formula, space group, functional, volume [Å³/atom], measured
Mg2SnTe2I2, P-3m1, r2SCAN+rVV10, 31.7, -
Al2S3, C2/m, r2SCAN, 18.9, -
Mg2Cu3Si-type Mn2Co3Ge, -, r2SCAN, 12.8, -
MnPt, Pnma, r2SCAN, 14.8, MnPt (P4/mmm): volume 14.66 Å³/atom (diffraction)
BN, P6_3/mmc, HSE06, 10.9, BN (F-43m): volume 5.91 Å³/atom (diffraction)
Pt5Cd2AlSi7, Imm2, r2SCAN, 17.0, -
Cd2SCl2, P-3m1, HSE06+D3, 22.3, -
Ba3PtO4, Cmm2, r2SCAN, 18.8, -
Be2C, Fm-3m, r2SCAN, 6.8, volume 6.77 Å³/atom (diffraction)
NiCuC, P-3m1, r2SCAN, 9.6, -
LiSr4BiTe3, P4/nmm, r2SCAN+rVV10, 34.5, -
Ba3Ta6Si4O26, P-62m, BEEF-vdW, 14.4, volume 13.91 Å³/atom (diffraction)
Cd12Zn3InNTe15, R3m, HSE06, 32.4, -
Hf3Pb2C2, P-6m2, r2SCAN, 18.5, -
Th4Co5AlSi14, I4, r2SCAN, 16.8, -
AcSBr, R-3m, r2SCAN+rVV10, 31.6, -